Task: estimate the Tersoff (force field) result for wurtzite SiGe (space group P63mc) (-1.6% biaxial strain in the (0001) plane).
Answer: mean atomic volume 20.8 A^3/atom

Task: estimate the DFT (LDA) result for lutetium (space group No. 194) (external pressure of 1 GPa).
Answer: density of states within about 0.2 eV of the Fermi energy 1.562 states/eV per atom and average v_F 3.441 10⁵ m/s

Task: estimate the DFT-r2SCAN result for CrB-type nickel monoboride (-1.2% (100) biaxial strain).
Answer: mean atomic volume 7.8 A^3/atom
Measurements on unstrained NiB (Cmcm) find a volume of 8.02 Å³/atom (diffraction).

Task: estimate the DFT-PBEsol result for Sc2BSi2 (space group No. 139).
Answer: min. optical phonon freq. at Γ (imag. as negative) -65.14 1/cm

Task: estimate the DFT-PBE result for molybdenum.
Answer: density of states within about 0.4 eV of the Fermi energy 0.648 states/eV per atom

Task: estimate the DFT-PBE result for aluminum antimonide.
Answer: computed E_g^dir 1.268 eV
Experiment gives it a smallest direct gap of 2.22 eV (300 K).

Task: estimate the DFT-PBEsol result for ordered Ga0.5Al0.5P (space group No. 115).
Answer: mean atomic volume 20.3 A^3/atom

Task: estimate the DFT-PBEsol result for Zr2HfCN2 (space group No. 107).
Answer: E_f -1.67 eV per atom

Task: estimate the PBE+rVV10L result for diniobium carbide (space group No. 164) (external pressure of 12 GPa).
Answer: density of states within about 0.2 eV of the Fermi energy 0.467 states/eV per atom and average v_F 3.184 10⁵ m/s

Q: What does DFT (LDA) give for boron nitride (space group No. 42) (+1% (010) biaxial strain)?
A: The mean atomic volume is 9.0 A^3/atom.
Measurements on unstrained BN (F-43m) find a volume of 5.91 Å³/atom (diffraction).

Task: estimate the PBE+D3 result for Ca3NSb (space group No. 221) (uniaxial strain ε = +1.2% along [001]).
Answer: mean atomic volume 22.6 A^3/atom
Experimentally, unstrained Ca3NSb (Pm-3m) has a volume of 22.87 Å³/atom (diffraction).

Q: What does DFT-r2SCAN give for Ti2TaHfN4 (space group No. 119)?
A: The single-crystal elastic constant C33 is 632.7 GPa, the single-crystal elastic constant C44 is 140.3 GPa, the Poisson's ratio (Hill) is 0.251, the longitudinal sound velocity v_l (polycrystalline) is 7.274 km s⁻¹, the aggregate shear-wave velocity V_S is 4.194 km s⁻¹ and the elastic Debye temperature θ_D is 636.1 K.

Q: What does DFT-PBE give for antifluorite lithium selenide?
A: The G_Hill is 26.40 GPa, the Hill-averaged Young's modulus is 62.82 GPa, the single-crystal elastic constant C11 is 66.62 GPa, the single-crystal elastic constant C12 is 17.34 GPa, the single-crystal elastic constant C44 is 27.64 GPa and the maximum phonon frequency at Γ (simulation cell) is 452.2 1/cm.

Q: What does DFT-PBEsol give for fcc lithium?
A: The room-temperature resistivity is 9.8 μΩ-cm.
When Li (Im-3m) is measured, the resistivity is 9.47 μΩ cm (298 K).

Q: What does DFT-PBEsol give for ordered Sc0.5In0.5N (space group No. 160)?
A: The mean atomic volume is 14.8 A^3/atom.

Task: estimate the PET-OMAD-S (machine-learned potential) result for ordered Ga0.5Al0.5N (space group No. 160).
Answer: G_Hill 107.3 GPa, Hill-averaged Young's modulus 270.5 GPa, single-crystal elastic constant C11 361.5 GPa, single-crystal elastic constant C12 116.8 GPa, single-crystal elastic constant C13 85.98 GPa and single-crystal elastic constant C33 391.9 GPa